DFT results

- cubic CeOs4P12 (Im-3): MS2 spin moment per Ce atom 0.59 Bohr magnetons
- brucite Mg(OH)2 (P-3m1): HSE06+D3 total (electronic + ionic) dielectric constant 7.2; vs lab value: static permittivity = 8.9 (brucite)
- CsCl-type cesium bromide (Pm-3m): r2SCAN-L lattice parameter a 4.303 angstrom; vs lab value: a = 4.286 Å (CsCl type, 298 K)
- 1T-vanadium diselenide: revPBE (remark: in its own antiferromagnetic order) magnetic moment per atom 0.00 μ_B/atom
- zircon-type gadolinium vanadate: r2SCAN meta-GGA c33 313 GPa, c44 46.0 GPa, c66 14.4 GPa
- PbHfO3 (Pbam): r2SCAN meta-GGA bulk modulus B 135 GPa; vs lab value: bulk modulus = 142 GPa (orthorhombic perovskite)
- MnP-type platinum silicide: PBE0 V/N 14.9 A^3/atom; vs lab value: volume = 14.79 Å³/atom (diffraction)
- gadolinium gallium garnet (Gd3Ga5O12): vdW-DF2 rigidity modulus μ of the isotropic aggregate 72.5 GPa, orientation-averaged Young's modulus 185 GPa, orientation-averaged Poisson's ratio 0.276, c11 228 GPa, c12 92.3 GPa, c13 92.3 GPa; vs lab value: shear modulus = 88.25 GPa (garnet, single crystal, 298 K, Hill average of single-crystal constants, adiabatic, ultrasonic pulse), Young's modulus = 225 GPa (garnet, single crystal, average from measured elastic constants, Brillouin scattering), Poisson's ratio = 0.28 (garnet, single crystal, average from measured elastic constants, Brillouin scattering), C11 = 285.9 GPa (garnet, single crystal, 293 K, sample labelled [110]), C12 = 116.01 GPa (garnet, single crystal, 293 K)
- Mn3B4 (Immm): HSE06 hybrid DFT spin moment per Mn atom 3.60 Bohr magnetons; vs lab value: ordered moment = 2.92 μB (orthorhombic, for Mn, 4.2 K, Mn I site)
- YFe3 (R-3m): HSE06 hybrid DFT lattice parameter a 5.319 angstrom, unit cell dimension c 24.850 angstrom; vs lab value: a = 5.133, c = 24.6 Å (PuNi3 type)
- hexagonal Ce3Al: DFT (PBE) spin moment per Ce atom 0.38 Bohr magnetons
- β-silver iodide: MS2 lattice parameter a 4.608 angstrom, unit cell dimension c 7.517 angstrom; vs lab value: a = 4.58, c = 7.494 Å (wurtzite, 298 K)